We ran DFT-PBE on ordered Mg0.25Zn0.75O (space group Cm) and found that its lattice constant a is 11.96 Å, its lattice parameter b is 3.292 Å, its c-axis length is 5.677 Å, its calculated density is 4.804 g/cm³, its avg. NN distance rNN is 1.992 Å and its lattice parameter β (conventional cell) is 118.3 °.
We ran DFT-PBE on WSnO4 (space group P4/mmm) (ε_biax = +2.4% in the (110) plane) and found that its lattice constant a is 3.591 Å, its c-axis length is 5.247 Å, its calculated density is 9.002 g/cm³, its avg. NN distance rNN is 2.180 Å, its minimum first-shell coordination distance d_min of O is 2.158 Å and its maximum first-shell O–neighbour separation r_max is 2.853 Å.
We ran DFT-PBEsol on CoNi3 (space group R-3m) (-1.5% uniaxial strain along [0001]) and found that its lattice constant a is 2.452 Å, its c-axis length is 23.69 Å, its calculated density is 9.490 g/cm³, its avg. NN distance rNN is 2.424 Å, its minimum first-shell coordination distance d_min of Co is 2.419 Å and its maximum first-shell Co–neighbour separation r_max is 2.452 Å.
When ordered ZnS0.75Se0.25 (space group P3m1) is calculated with DFT-PBEsol, the lattice constant a is 3.833 Å, the c-axis length is 25.12 Å, the calculated density is 4.538 g/cm³ and the avg. NN distance rNN is 2.333 Å.
We ran DFT-PBEsol on RuCoSi2Sb2 (space group R3m) (ε_biax = -0.5% in the (0001) plane) and found that its lattice constant a is 4.139 Å, its c-axis length is 20.74 Å, its calculated density is 7.442 g/cm³, its avg. NN distance rNN is 2.520 Å, its minimum first-shell coordination distance d_min of Co is 2.489 Å and its maximum first-shell Co–neighbour separation r_max is 2.559 Å.
We ran DFT-PBEsol on MnCo6Pt (space group P4/mmm) (-2% [110] uniaxial strain) (remark: doubtful) and found that its lattice constant a is 3.493 Å, its c-axis length is 7.127 Å, its calculated density is 11.53 g/cm³, its avg. NN distance rNN is 2.443 Å, its minimum first-shell coordination distance d_min of Mn is 2.442 Å and its maximum first-shell Mn–neighbour separation r_max is 2.494 Å.
When CuInSe2 (space group R3m) is calculated with DFT-PBE, the lattice constant a is 4.157 Å, the c-axis length is 20.40 Å, the calculated density is 5.489 g/cm³, the avg. NN distance rNN is 2.502 Å, the minimum first-shell coordination distance d_min of Cu is 2.435 Å and the maximum first-shell Cu–neighbour separation r_max is 2.568 Å. Experiment gives CuInSe2 (I-42d) a density of 5.75 g/cm³.
When ordered W0.25Mo0.75Se2 (space group P-6m2) (-0.5% [1-100] uniaxial strain) is calculated with PBE+D3(BJ), the lattice constant a is 3.266 Å, the c-axis length is 25.51 Å, the calculated density is 7.751 g/cm³, the avg. NN distance rNN is 2.524 Å, the minimum first-shell coordination distance d_min of W is 2.530 Å and the maximum first-shell W–neighbour separation r_max is 2.534 Å.
We ran DFT-PBEsol on Sc4In2GaAlN8 (space group Cm) (+3% uniaxial strain along [010]) and found that its lattice constant a is 20.30 Å, its lattice parameter b is 3.248 Å, its c-axis length is 5.433 Å, its calculated density is 5.746 g/cm³, its avg. NN distance rNN is 2.147 Å and its minimum first-shell coordination distance d_min of N is 2.060 Å.
When Fe2Si5 (space group P4/mmm) (ε_biax = +3% in the (001) plane) is calculated with DFT-PBE, the lattice constant a is 2.764 Å, the c-axis length is 25.40 Å, the calculated density is 4.316 g/cm³, the avg. NN distance rNN is 2.364 Å, the minimum first-shell coordination distance d_min of Fe is 2.377 Å and the maximum first-shell Fe–neighbour separation r_max is 2.764 Å.
We ran DFT-PBEsol on B2 ZrRu (space group Pm-3m) and found that its lattice constant a is 3.232 Å, its calculated density is 9.460 g/cm³, its avg. NN distance rNN is 2.799 Å, its minimum first-shell coordination distance d_min of Ru is 2.799 Å and its maximum first-shell Ru–neighbour separation r_max is 2.799 Å. When it is measured, a = 3.25 Å (diffraction).
When HfNb2TiC4 (space group C2/m) (-1.2% biaxial strain in the (001) plane) is calculated with DFT-PBEsol, the lattice constant a is 10.33 Å, the lattice parameter b is 3.110 Å, the c-axis length is 5.484 Å, the calculated density is 8.813 g/cm³, the avg. NN distance rNN is 2.190 Å and the minimum first-shell coordination distance d_min of Hf is 2.235 Å.